Calculated properties

Formula  Space group  Case  Functional  Result  expt.
CdAs2  I4122  -1% biaxial strain in the (001) plane  r²SCAN  unit cell dimension a 7.973 Å; c 4.747 Å; ρ_calc 5.773 g/cm³; nearest-neighbor distance averaged over all atoms 2.534 Å; shortest bond length from As to its first coordination sphere 2.443 Å; maximum first-shell As–neighbour separation r_max 2.716 Å  unstrained CdAs2 (I4122): a = 7.954, c = 4.678 Å; unstrained CdAs2 (tetragonal, I4122): density = 5.8 g/cm³
rock-salt VN  Fm-3m  -  PBE  unit cell dimension a 4.118 Å; ρ_calc 6.176 g/cm³; nearest-neighbor distance averaged over all atoms 2.059 Å; shortest distance between vanadium and a neighbouring atom 2.059 Å  a = 4.1 Å (fcc), density = 6.13 g/cm³ (rock-salt (B1), theoretical density from lattice constant)
SnSiO4  Cmmm  -0.75% (001) biaxial strain  PBE  unit cell dimension a 6.280 Å; cell parameter along the b axis 6.457 Å; c 2.994 Å; ρ_calc 5.765 g/cm³; nearest-neighbor distance averaged over all atoms 1.848 Å; shortest bond length from Sn to its first coordination sphere 2.036 Å  -
MgZn5O6  Cm  +2.4% biaxial strain in the (001) plane  PBE  unit cell dimension a 17.47 Å; cell parameter along the b axis 3.373 Å; c 5.156 Å; ρ_calc 4.888 g/cm³; nearest-neighbor distance averaged over all atoms 2.017 Å; shortest bond length from Zn to its first coordination sphere 2.021 Å  -
ZrGe3Si2N8  C2  +3% (001) biaxial strain  PBEsol  unit cell dimension a 9.955 Å; cell parameter along the b axis 6.887 Å; c 6.657 Å; ρ_calc 4.845 g/cm³; nearest-neighbor distance averaged over all atoms 1.800 Å; shortest bond length from Zr to its first coordination sphere 2.027 Å  -
intermetallic Ta3NbCo8  P3m1  -  PBEsol  unit cell dimension a 4.695 Å; c 7.656 Å; ρ_calc 12.58 g/cm³; nearest-neighbor distance averaged over all atoms 2.471 Å  -
Pb3ZrTi2O9 (lead zirconium titanium oxide)  P4mm  +2% [110] uniaxial strain  PBE  unit cell dimension a 3.971 Å; c 13.52 Å; ρ_calc 7.423 g/cm³; nearest-neighbor distance averaged over all atoms 2.043 Å; shortest bond length from O to its first coordination sphere 1.745 Å; maximum first-shell O–neighbour separation r_max 2.078 Å  -
PbTiN2 (lead titanium nitride)  R-3m  under an applied pressure of 15 GPa  PBEsol  unit cell dimension a 3.072 Å; c 17.37 Å; ρ_calc 9.931 g/cm³; nearest-neighbor distance averaged over all atoms 2.189 Å; avg. NN distance at the Pb site (6 neighbors) 2.548 Å  -
InGaN2 (indium gallium nitride)  P3m1  under an applied pressure of 6 GPa  PBE  unit cell dimension a 3.350 Å; c 5.500 Å; ρ_calc 6.603 g/cm³; nearest-neighbor distance averaged over all atoms 1.992 Å; avg. NN distance at the Ga site (4 neighbors) 1.996 Å  -
β-dizinc pyrophosphate  C2/m  under an applied pressure of 3 GPa  r²SCAN  unit cell dimension a 6.492 Å; cell parameter along the b axis 8.210 Å; c 4.477 Å; ρ_calc 4.375 g/cm³; nearest-neighbor distance averaged over all atoms 1.611 Å  Zn2P2O7 (α, C2/c) at ambient pressure: density = 4.1 g/cm³ (directly measured density)
LaMn2Si2 (lanthanum manganese silicide)  I4/mmm  -  PBEsol  unit cell dimension a 3.966 Å; c 10.51 Å; ρ_calc 6.128 g/cm³; nearest-neighbor distance averaged over all atoms 2.509 Å; shortest bond length from La to its first coordination sphere 3.113 Å; maximum first-shell La–neighbour separation r_max 3.291 Å  a = 4.108, c = 10.685 Å (diffraction)
Cu2BiS3 (copper bismuth sulfide)  P2_1/c  +1.5% [100] uniaxial strain  PBEsol  unit cell dimension a 6.915 Å; cell parameter along the b axis 6.546 Å; c 12.86 Å; ρ_calc 5.674 g/cm³; nearest-neighbor distance averaged over all atoms 2.262 Å; shortest bond length from S to its first coordination sphere 2.119 Å  -